Simulation summary

When Mo4Ta (I4/m) is calculated with OFR2, the volume per atom is 16 Å³ per atom.
We ran PET-OMAD-S+D3(BJ) (machine-learned potential) on Hg2Mg4Te3S3 (P1) and found that its volume per atom is 27 Å³ per atom.
When AlAu5 (P4/mmm) is calculated with HSE06 (remark: doubtful: it relaxed to a cell whose proportions differ from the given one's by over 8%), the volume per atom is 17 Å³ per atom.
When CuIrBa2 (R3m) (under 0.5 GPa pressure) is calculated with PBEsol, the volume per atom is 33 Å³ per atom.
When ScGdO2 (R-3m) (under 8 GPa pressure) is calculated with optB86b-vdW+U, the volume per atom is 16 Å³ per atom.
When Si3C (P3m1) (under 15 GPa pressure) is calculated with PBEsol, the volume per atom is 13 Å³ per atom.
When ZnAu3La2 (Pmm2) is calculated with PBEsol, the volume per atom is 23 Å³ per atom.
We ran BEEF-vdW on ZnPt3CaSr (R3m) and found that its volume per atom is 20 Å³ per atom.
When ZrN (R3m) is calculated with r²SCAN+SOC, the volume per atom is 12 Å³ per atom. Measurements on ZrN (Fm-3m) find a volume of 11.99 Å³/atom (diffraction).
We ran HISS on VMgO3 (Cmcm) (ε_biax = +1.6% in the (100) plane) and found that its volume per atom is 14 Å³ per atom. Experiment gives unstrained VMgO3 (Cmmm) a volume of 13.88 Å³/atom (diffraction).
We ran HSE06 on V2Mg3O8 (Cmce) (ε_biax = -1% in the (001) plane) and found that its volume per atom is 11 Å³ per atom.
We ran LDA on Ru2HfB2 (I4/mmm) and found that its volume per atom is 12 Å³ per atom.
When BaCuZnGa (R3m) is calculated with r²SCAN+SOC, the volume per atom is 23 Å³ per atom.
We ran r²SCAN+D3(BJ) on GaIn2AlTe2SeS (Cm) and found that its volume per atom is 30 Å³ per atom.
We ran PBEsol on SrSi2-type BaSi2 (ε_biax = -2.4% in the (001) plane) and found that its volume per atom is 24 Å³ per atom. Experiment gives unstrained BaSi2 (P-3m1) a volume of 25.20 Å³/atom (diffraction).
When ZrNi6Al (P4/mmm) is calculated with MACE-MPA-0 (machine-learned potential), the volume per atom is 12 Å³ per atom.
We ran AM05 on InPt2Zn (Pmm2) (ε_biax = +1% in the (010) plane) and found that its volume per atom is 16 Å³ per atom.
When AlZn2PdPt2Ti3 (Amm2) is calculated with PBEsol, the volume per atom is 15 Å³ per atom.
When HfW (P21/m) is calculated with LDA, the volume per atom is 17 Å³ per atom.
When CuFr5O2Te (P4/mmm) (ε_biax = -2% in the (110) plane) is calculated with r²SCAN+D3(BJ)-ATM, the volume per atom is 39 Å³ per atom.
We ran PBEsol on Pd4YLa3O10 (Pm) and found that its volume per atom is 13 Å³ per atom.
When InZn2LaMg (I-4m2) is calculated with TM (remark: doubtful: the cell isn't fully relaxed), the volume per atom is 22 Å³ per atom.
We ran r²SCAN on zinc-blende BP (F-43m) and found that its volume per atom is 12 Å³ per atom. As measured, BP (F-43m) has a volume of 11.77 Å³/atom (diffraction).
We ran r²SCAN on CdAs2 (I4122) (uniaxially strained by -0.8% along [001]) and found that its volume per atom is 25 Å³ per atom.